[PBE] Na6SbBi [P-6m2], (11-20) surface, 13.6 Å film: average nearest-neighbor distance = 3.116 Å, slab thickness d between the centres of the outermost atoms = 11.08 Å, shortest interatomic contact = 2.990 Å
[r2SCAN] Be3ZnS2Te2 [R3m], (11-20) surface, 9.6 Å film: valence band maximum below the vacuum level = 5.60 eV
[HSE06@PBE] SrCl₂ [#58], (010) slab, 6.6 Å slab: theoretical minimum direct band gap = 6.484 eV; vs measured: bulk SrCl2 (Fm-3m): band gap = 7.5 eV (Cl K and L2)
[LAK] SrCu₂O₂ [#141], Co incorporated on the Cu sublattice, x_Co = 25%: total spin magnetic moment of the cell = 2 μB, largest on-site spin moment = 1.970 μB